Computed values

Ni6SnSb in Fm-3m, 1 + 1 superlattice; PET-OMat-S (machine-learned potential); volume: 13 Å³ per atom
LuCuSi in P63/mmc; SevenNet-0 (machine-learned potential); volume: 18 Å³ per atom [measured: volume = 17.33 Å³/atom (diffraction)]
GdDyH6 in P-6m2, 1 + 1 superlattice; MACE-MPA-0 (machine-learned potential); volume: 10 Å³ per atom
La2AuZnGe2 in P-6m2; SOGGA; volume: 23 Å³ per atom
Y5C in R-3m; SevenNet-0 (machine-learned potential); volume: 28 Å³ per atom
ScAgCdP2 in P3m1; HSE06; volume: 19 Å³ per atom
Hf2Zr2C in P4/mmm, 3 + 3 superlattice; PET-OMAD-S (machine-learned potential); volume: 19 Å³ per atom
Ag2AlGaS4 in P2221, 2 + 2 superlattice; r2SCAN; volume: 21 Å³ per atom